| compound | space group | case | method | remark | result | observed |
|---|---|---|---|---|---|---|
| GeBi4Te7 | P-3m1, #164 | - | DFT-LDA | - | computed bandgap 0.2 eV | band gap = 0.21 eV (electrical resistivity) |
| ilmenite-type zinc tin trioxide | - | +0.5% biaxial strain in the (0001) plane | DFT (PBEsol) | - | relative change in the (0001) interplanar spacing -0.470 % | - |
| famatinite Cu3SbS4 | - | -1% biaxial strain in the (001) plane | r2SCAN meta-GGA | - | computed bandgap 0.0 eV | unstrained Cu3SbS4 (famatinite, I-42m): band gap = 0.74 eV (298 K) |
| rock-salt barium monosulfide | Fm-3m, #225 | +1% uniaxial strain along [001] | DFT (PBEsol) | - | atomic volume 32 A^3/atom | unstrained BaS (Fm-3m): volume = 32.58 Å³/atom (diffraction) |
| BeZnSeTe | P3m1 | -0.75% biaxial strain in the (0001) plane | PET-OMat-S (machine-learned potential) | - | energy difference ΔE with respect to the unstrained lattice 1.050 meV per atom; mean in-plane stress σ∥ (positive = tensile) -0.975 GPa | - |
| B2 cobalt monoaluminide | Pm-3m, #221 | on the lattice of CoFe | LAK | - | magnetic moment 0.1 μB per atom | - |
| fluorite-type LuH2 | Fm-3m | - | DFT (PBEsol) | - | density ρ 9.611 g/cm³; ⟨dNN⟩ 2.149 Å; lattice constant a 4.964 Å; average distance from the Lu site to its 8 nearest neighbors 2.149 Å | density = 9.22 g/cm³ (fluorite), a = 5.033 Å (cubic fluorite-type, powder) |
| GeSb2Te4 (GST-124) | - | nanosheet | PET-MAD-S 1.6 (machine-learned potential) | - | heat of formation -0.1 eV per atom | - |
| TaRuO4 | Cmmm, #65 | - | DFT (PBE) | - | magnetic moment 0.2 μB per atom | - |
| Fe2Mo | P63/mmc | +1% biaxial strain in the (10-10) plane | DFT (PBEsol) | doubtful | c-axis lattice parameter 7.711 Å; density ρ 9.681 g/cm³; ⟨dNN⟩ 2.412 Å; min. Fe–1NN distance 2.246 Å; distance from Fe to its farthest first-shell neighbor 2.380 Å; relative change in the (10-10) interplanar spacing -0.696 % | unstrained Fe2Mo (P63/mmc): a = 4.745, c = 7.734 Å (powder) |
| MnFe2Co4Ni5 | Pmmm, #47 | at 12 GPa | DFT (PBEsol) | - | atomic volume 10 A^3/atom | - |
| CsNaPb2Br6 | P4/mmm, #123 | - | PET-OMAD-S (machine-learned potential) | - | atomic volume 40 A^3/atom | - |
| MgHgSeTe | P3m1, #156 | - | MACE-MPA-0 (machine-learned potential) | - | bulk modulus B 38 GPa | - |
| Cd3CSe | Pmmm, #47 | - | DFT (PBE) | - | mean density of states in a window of roughly ±0.2 eV centred on EF 0.113 states/eV per atom | - |
| GeSi5N8 | I-4, #82 | +4.5% biaxial strain in the (100) plane, other dimensions held | r2SCAN meta-GGA | - | me* 0.44 m_0 | - |
| TaSbS5 | Cmcm, #63 | - | MACE-MPA-0 (machine-learned potential) | - | lowest Γ-point phonon frequency excluding acoustic modes (imaginary reported as negative) -95.04 cm^-1 | - |
| ZnS | P3m1 | +1.2% biaxial strain in the (0001) plane | DFT (PBE) | - | lattice constant a 3.896 Å; c-axis lattice parameter 49.96 Å; density ρ 3.941 g/cm³; ⟨dNN⟩ 2.361 Å; min. S–1NN distance 2.359 Å; distance from S to its farthest first-shell neighbor 2.377 Å | unstrained ZnS (phase not stated): density = 4.09 g/cm³ (300 K) |
| Fe3RhN | Pm-3m, #221 | +1.6% biaxial strain in the (111) plane | DFT-LDA | - | atomic volume 10 A^3/atom | - |
| YTiZr2 | P3m1 | -0.5% biaxial strain in the (0001) plane | DFT (PBE) | - | atomic volume 24 A^3/atom | - |
| MgSnO3 (magnesium metastannate) | R3c, #161 | - | PBE0@PBE | - | computed direct gap Eg,dir 4.840 eV | - |
| cubic CsPbBr3 | Pm-3m | +2.4% uniaxial strain along [110] | revPBE | - | me* 0.24 m_0 | - |
| Ge2N2O | Cc, #9 | - | optB86b-vdW | - | hole effective mass mh* harmonically averaged over directions 1.880 m_0 | - |
| cristobalite-type AlPO4 | I-4 | - | r2SCAN meta-GGA | - | atomic volume 15 A^3/atom | AlPO4 (P3121): volume = 12.86 Å³/atom (diffraction) |
| SnGe7Si4 | Cm, #8 | -2.25% biaxial strain in the (010) plane, other dimensions held | DFT (PBE) | - | mean in-plane stress σ∥ (positive = tensile) -4.215 GPa | - |